L12 zirconium trialuminide, P = 3 GPa | vdW-DF3-opt1 | lowest optical phonon at the zone centre (negative if imaginary): 216.4 cm⁻¹
La2Pd2SnAs (No. 187) | PET-OMAD-S (machine-learned potential) | elastic constant C44: 27.15 GPa | Poisson's ratio (Hill average): 0.390 | longitudinal speed of sound in a polycrystal: 3.612 km/s | transverse speed of sound in a polycrystal: 1.532 km/s | elastic Debye temperature: 180.4 K
MnCuGa (No. 194) | AM05 | density of states within about 0.2 eV of the Fermi level: 0.660 states/eV per atom | spin polarisation near the Fermi level: -39.51 % | largest spin moment on one atom: 3.102 μB
1T-vanadium diselenide, biaxially strained by +0.8% in the (0001) plane | r2SCAN+D3(BJ) | strain normal to the (0001) plane: -0.928 %
strontium nitride fluoride (Sr2NF) (No. 227) | r²SCAN | lattice constant a: 10.64 Å | density: 4.588 g/cm³ | mean distance to the nearest neighbour: 2.617 Å | mean distance from Sr to its 6 nearest neighbours: 2.664 Å; vs experiment: a = 10.765 Å (single crystal, single-crystal X-ray diffraction)
In2B2NSb3 (No. 156) | LAK | density of states within about 0.2 eV of the Fermi level: 0.187 states/eV per atom
RbCsZnO2 (No. 107) | PBEsol (remark: doubtful) | hole mass (harmonic mean over directions): 1.818 m_e
FePt2In (No. 123) | PET-OMat-S (machine-learned potential) (remark: not the ground state) | formation energy: -0.26 eV per atom
PbAg2Se2 (No. 164) | PBEsol (remark: doubtful: the gap is so narrow that the bands may be crossed or inverted) | theoretical band gap: 0.11 eV
NbRu2Al (Fm-3m), -1.6% uniaxial strain along [001] | r²SCAN | density of states within about 0.2 eV of the Fermi level: 0.047 states/eV per atom | energy relative to the unstrained cell: 4.383 meV/atom | uniaxial stress, positive in tension: -6.082 GPa
InGa3N2As2 (P3m1) | PBEsol+D3(BJ) | volume: 17.1 Å³ per atom
In4AlP2As3 (No. 160) | PBEsol (remark: doubtful: two programs disagree under PBEsol) | lattice thermal conductivity along the c axis at 300 K: 13.98 W/(m K)
BAl4SbAs4 (Imm2), at 6 GPa | r²SCAN (remark: without LO-TO splitting) | highest zone-center phonon: 611 cm⁻¹
NaGaAsH (P3m1) | PBEsol | volume: 18.3 Å³ per atom
rock salt indium(III) nitride (No. 225), -3% strain applied along the [110] axis | PBEsol | density of states within about 0.2 eV of the Fermi level: 0.010 states/eV per atom | energy relative to the unstrained cell: 10.31 meV/atom | uniaxial stress, positive in tension: -8.984 GPa
beta-lead(IV) oxide (No. 136), biaxially strained by +1% in the (110) plane | r2SCAN+SOC | theoretical band gap: 0.00 eV; vs experiment: unstrained PbO2 (β, P42/mnm): optical gap 1.7 eV